Simulation summary

formula	symmetry	system	functional	average volume per atom [Å3/atom]	experiment
monoclinic ordered Hf<sub>0.5</sub>Zr<sub>0.5</sub>S<sub>2</sub>	No. 14	-	DFT (PBEsol)	21.7	-
triclinic Co<sub>5</sub>Cr<sub>4</sub>Na<sub>3</sub>O<sub>16</sub>	No. 1	-	PBE+U	10.8	-
In3NSb2	Immm	at 1.5 GPa	DFT-LDA	21.7	-
orthorhombic O<sub>4</sub>TaTi	No. 65	-	DFT (PBEsol)	11.1	-
rhombohedral ordered ZnSe<sub>0.5</sub>Te<sub>0.5</sub>	No. 160	+2% uniaxial strain along [0001]	RPBE	29.1	-
rock-salt PbSe	No. 225	-	DFT (PBEsol)	28.4	volume = 28.67 Å³/atom (298 K, diffraction)
monoclinic Al<sub>4</sub>Pt	No. 12	at 10 GPa	PET-OMAD-S (machine-learned potential)	14.1	-
delafossite CoO<sub>2</sub>Pd	No. 166	-	LAK	10.9	-